Computed values

At the LDA level, CoCu5Pd3 (Imm2, #44) (at 5 GPa) shows a density of states N(E) averaged over approximately EF ± 0.2 eV of 0.941 states/eV per atom, a spin polarization near the Fermi level of -66.22 % and a maximum spin magnetic moment on a single atom of 1.677 μB.
At the PBEsol level, ordered BaZn3.5Cd0.5 (P-4m2, #115) shows a density of states N(E) averaged over approximately EF ± 0.2 eV of 0.719 states/eV per atom.
At the mBEEF level, Ba3La6CoIr2 (P-31m, #162) shows a density of states N(E) averaged over approximately EF ± 0.4 eV of 1.026 states/eV per atom.
At the vdW-DF2 level, tetragonal strontium molybdate (at 8 GPa) shows a conduction-band effective mass of 2.68 m₀.
According to r2SCAN+rVV10, MoVTe4 (P-3m1, #164) ((0001)-plane biaxial strain: -2%) has a maximum spin magnetic moment on a single atom of 1.166 μB, a ΔE vs. the undeformed cell of 9.552 meV per atom and a mean in-plane normal stress in the tension-positive convention of -2.998 GPa.
At the PBEsol level, ScCd2Zn (Fm-3m, #225) (constrained to the ScAu2Zn lattice) shows a bulk elastic modulus of 123 GPa.
According to HSEsol, Ca2TiSnPN3 (Pm, #6) ((001)-plane biaxial strain: +2.4%) has a theoretical lowest direct bandgap of 0.923 eV.
According to MS-B86bl, AgInSb (I4mm, #107) (remark: doubtful: it includes the strain energy of another functional's geometry) has a formation energy of 0.08 eV atom⁻¹.
According to PBEsol+DMFT, Pb2RuBiO6 (Fm-3m, #225) (constrained to the Ba2RuBiO6 lattice) has a largest lasting magnetic moment of any d shell in the paramagnetic regime of 2.410 μB and a highest instantaneous on-site magnetic moment of the d electrons of 2.724 μB.
At the rev-vdW-DF2 level, HgO (P3221) (+1.5% biaxial strain in the (10-10) plane) (remark: doubtful: the differences between the cells may be largely numerical noise or rounding) shows a conduction-band effective mass of 1.74 m₀.
According to HSE06, Mg3CdSn2O6 (P4mm) has a theoretical energy gap of 0.95 eV.
At the r2SCAN level, TaWCo4 (P-3m1, #164) shows a cell volume per atom of 12.0 Å^3/atom.
According to LDA, CoRh3Sb4S4 (R3, #146) has a theoretical energy gap of 0.68 eV.
According to MACE-MPA-0 (machine-learned potential), L12 Fe3Pt (Pm-3m) (+1% biaxial strain in the (111) plane) has a cell volume per atom of 13.2 Å^3/atom. Experimentally, unstrained Fe3Pt (Pm-3m) has a volume of 12.97 Å³/atom (diffraction).
At the HSE06+D3(BJ) level, TaSe5 (Cmcm) shows a cell volume per atom of 23.0 Å^3/atom.
According to HSE12, Ca2Pd2Zn (Immm, #71) has a theoretical energy gap of 0.00 eV.
At the SOGGA level, ZrAg2Ga (Fm-3m, #225) (remark: without LO-TO splitting) shows an ω_max(Γ) of 179 cm⁻¹.
At the PET-OMAD-S (machine-learned potential) level, ordered CaZn2S2.5Te0.5 (P3, #143) shows a formation energy of -1.07 eV atom⁻¹.
At the r2SCAN level, IrCuMgGa (I-4m2, #119) shows a theoretical energy gap of 0.00 eV.
At the MACE-MPA-0 (machine-learned potential) level, Hf2PtNi3Al2 (P3m1, #156) shows a cell volume per atom of 15.2 Å^3/atom.
According to r2SCAN+D3(BJ), NbSn2SSe5 (P3m1, #156) (at 6 GPa) has a cell volume per atom of 21.5 Å^3/atom.
According to rVV10, C10H22MnN4O16P4 (P-1, #2) (at 7.5 GPa) has a theoretical energy gap of 1.93 eV.
At the r2SCAN level, Nb2NiSb (P21/m, #11) shows a bulk elastic modulus of 170 GPa.
According to r2SCAN+rVV10, C10H6Cl2N2S2 (P-1, #2) (at 3 GPa) has a hole eff. mass (directional harmonic avg.) of 3.477 m₀.